First-principles data

rhombohedral ordered Sc0.75Al0.25N (11-20) in R-3m, slab thickness = 4.7 Å by SCAN -> E_vac − E_CBM 3.26 eV
rhombohedral gallium telluride in R3m, freestanding sheet, layer count 2 by DFT-LDA (remark: doubtful) -> E_vac − E_CBM 4.33 eV
tetragonal chromium tantalate (110) in I41md, slab thickness = 9.3 Å by DFT (PBEsol) -> E_vac − E_CBM 5.22 eV
hexagonal diamond tin (0001) in P63/mmc, 7.6 Å film with H-terminated surfaces by vdW-DF-C09 -> E_vac − E_CBM 4.45 eV
orthorhombic ordered Ga0.5Al0.5As (010) in Pmc21, slab thickness = 6.9 Å by DFT (PBEsol) -> E_vac − E_CBM 3.87 eV
rhombohedral ordered In0.5Ga0.5As (11-20) in R3m, slab thickness = 6.3 Å by DFT (PBE) -> E_vac − E_CBM 4.49 eV
monoclinic rubidium fluorosulfite (001) in P21/m, slab thickness = 13.6 Å by PBE+D3(BJ) -> E_vac − E_CBM 2.19 eV
Ge3H, sheet, with Br for the outermost H by hybrid DFT (HSE06) -> E_vac − E_CBM 4.91 eV
Al2CTe, (11-20) slab, film thickness ~7 Å, plane indexed on the ordered lattice by WC -> E_vac − E_CBM 3.94 eV
GeAsSe, neutral Ge vacancy (site 1 of 2) in a sheet, 24 atoms/cell by DFT (PBE) -> E_vac − E_CBM 4.31 eV
monoclinic TaVO5 (010) in P21/m, slab thickness = 7.5 Å by DFT (r2SCAN) -> E_vac − E_CBM 4.95 eV
trigonal In2GaP3 (11-20) in P3m1, slab thickness = 8.1 Å by DFT (PBEsol) -> E_vac − E_CBM 4.03 eV
orthorhombic YAl2N3 (110) in Cmc21, slab thickness = 10.0 Å by DFT (PBEsol) -> E_vac − E_CBM 1.73 eV
rhombohedral InGaO3 (0001) in R-3, slab thickness = 14.1 Å by DFT (PBEsol) -> E_vac − E_CBM 4.52 eV
hafnium oxide, (100) slab, t ≈ 8 Å, outermost O atoms replaced with Se by HSE06@PBE -> E_vac − E_CBM 4.39 eV
rhombohedral ordered In0.5Ga0.5N (11-20) in R3m, slab thickness = 10.2 Å by vdW-DF-cx -> E_vac − E_CBM 4.59 eV
In5P4As in R3m, (11-20) surface, 6.4 Å film by DFT (PBE) -> E_vac − E_CBM 4.45 eV
Ge2S3Se, sheet by DFT (PBEsol) (remark: doubtful) -> E_vac − E_CBM 5.66 eV
tetragonal niobium nitride (110) in I41md, slab thickness = 6.2 Å by TPSS -> E_vac − E_CBM 2.61 eV
orthorhombic germanium monosulfide, freestanding sheet, layer count 3 by rev-vdW-DF2 -> E_vac − E_CBM 3.76 eV [experiment: GeS (Pnma): electron affinity 4.11 eV (photoemission ionisation energy minus band gap)]
Sb3GaSe4Te2, freestanding sheet by PBE+D3(BJ) (remark: doubtful) -> E_vac − E_CBM 4.61 eV
NbSeSI2, sheet by PBE0@PBE -> E_vac − E_CBM 2.93 eV
alpha-germanium telluride (11-20), slab thickness = 12.7 Å by DFT (PBE) -> E_vac − E_CBM 4.10 eV [experiment: GeTe (R3m): electron affinity 4.2 eV (2e+20 carriers per cm³, from Al-Al2O3-GeTe junction, tunnelling)]
CdI2-type hafnium disulfide, freestanding sheet, layer count 4 by PBE+D3(BJ) -> E_vac − E_CBM 5.24 eV
trigonal SnGe2 (10-11) in P-3m1, 3.4 Å film with H-terminated surfaces by DFT (PBEsol) -> E_vac − E_CBM 4.08 eV
vacancy-ordered double perovskite Rb2PdCl6 in Fm-3m, (111) surface, 22.8 Å film by DFT (r2SCAN) -> E_vac − E_CBM 5.50 eV
Pb3GeSSe2Te, sheet by DFT (PBE) (remark: doubtful) -> E_vac − E_CBM 3.49 eV
4H-gallium selenide, freestanding sheet, layer count 2 by HSE06@PBE -> E_vac − E_CBM 3.51 eV [experiment: GaSe (phase not stated): electron affinity 3.35 eV]
rhombohedral ordered PbSe0.5Te0.5 (11-20) in R-3m, slab thickness = 4.4 Å by DFT (PBE) -> E_vac − E_CBM 3.36 eV
chalcopyrite cadmium germanium arsenide (110) in I-42d, slab thickness = 12.6 Å by r2SCAN+D3(BJ)-ATM -> E_vac − E_CBM 4.37 eV
CsAsF6 in R-3, (11-20) surface, 11.1 Å film by DFT (r2SCAN) -> E_vac − E_CBM 3.17 eV
In2Sb6Se6TeS5, freestanding sheet by LAK (remark: doubtful) -> E_vac − E_CBM 4.23 eV